Computed values

tetragonal CsH4PdRb (I-4m2) | DFT (PBEsol) (remark: doubtful) | reciprocal of the direction-averaged inverse hole effective mass: 6.389 m0
rhombohedral Al3GaIn3P7 (R3m), biaxially strained by +2% in the (0001) plane | SCAN | reciprocal of the direction-averaged inverse hole effective mass: 0.294 m0
tetragonal AgGaS2 (I-42d), same cell size and shape as AgGaSe2 | r2SCAN meta-GGA | reciprocal of the direction-averaged inverse hole effective mass: 0.534 m0
rhombohedral Ag2C2MgO6 (R-3), same cell size and shape as Na2MgC2O6 | DFT (PBEsol) (remark: doubtful) | reciprocal of the direction-averaged inverse hole effective mass: 3.490 m0
cubic N2NaV (Fd-3m) | SG4 (remark: doubtful) | reciprocal of the direction-averaged inverse hole effective mass: 0.276 m0
Sc3Ga2N5 (I-4m2) | r2SCAN+rVV10 | reciprocal of the direction-averaged inverse hole effective mass: 1.074 m0
MgSc2Te4 (R-3m) | optB88-vdW | reciprocal of the direction-averaged inverse hole effective mass: 0.591 m0
delafossite AlCuO2 (R-3m), +1% axial strain in the [0001] direction | DFT (PBEsol) (remark: doubtful: two programs disagree under PBEsol) | reciprocal of the direction-averaged inverse hole effective mass: 1.960 m0; vs experiment: unstrained AlCuO2 (delafossite 3R, R-3m): hole mass = 0.6 m_e (single crystal, in the basal plane, 300 K, ARPES)